crystal; space group; case; method; result; observed
famatinite (Cu₃S₄Sb); -; +2.25% shear deformation between [110] and [001]; GGA-PBEsol; "density of states within about 0.2 eV of the Fermi level 0.268 states/eV per atom; energy relative to the unstrained cell 1.176 meV/atom; shear stress 0.872 GPa"; -
ordered Sn₀.₃₇₅Si₀.₆₂₅; P4̄m2; -; PET-OMAD-S (machine-learned potential); formation energy 0.14 eV/atom; -
TeZn; -; at 1.5 GPa; bond-order (force field); volume 26.7 Å³/atom; TeZn (F-43m) at ambient pressure: volume 28.22 Å³/atom (diffraction)
β-ClCs; -; -; GGA-PBEsol; "shear modulus (Hill average) 6.66 GPa; Young's modulus (Hill average) 17.38 GPa; elastic constant C11 34.16 GPa; elastic constant C12 5.20 GPa; elastic constant C44 3.72 GPa"; "ClCs (Pm-3m): shear modulus 10.1 GPa; ClCs (cubic, Pm-3m): Young's modulus 25 GPa (polycrystal, 293 K)"
CSiTi; Cmmm; -; GGA-PBEsol; "longitudinal speed of sound in a polycrystal 7.409 km/s; transverse speed of sound in a polycrystal 3.028 km/s; elastic Debye temperature 451.7 K"; -
hexagonal CdSe; -; -; PET-MAD-S 1.6+D3(BJ) (machine-learned potential); "mean lattice thermal conductivity at 300 K 6.675 W/(m K); lattice thermal conductivity across the c axis at 300 K 6.398 W/(m K); lattice thermal conductivity along the c axis at 300 K 7.230 W/(m K); mean lattice thermal conductivity at 300 K with a single isotope of each element 6.846 W/(m K)"; thermal conductivity 0.09 W/(cm K) (wurtzite, 300 K), thermal conductivity 6.2 W/(m K) (hexagonal, point group 6mm, single crystal, in the basal plane, 293 K), thermal conductivity 6.9 W/(m K) (hexagonal, single crystal, along c, undoped)
C₂Nb; P6/mmm; at the lattice parameters of NbB₂; GGA-PBEsol; "density of states within about 0.2 eV of the Fermi level 0.505 states/eV per atom; mean Fermi velocity 7.626 10⁵ m/s"; -
MoNbTa; I4mm; at the lattice parameters of NbWMo; GGA-PBEsol; "mean distance to the nearest neighbour 2.724 Å; mean distance from the Ta site to its 8 nearest neighbours 2.773 Å"; -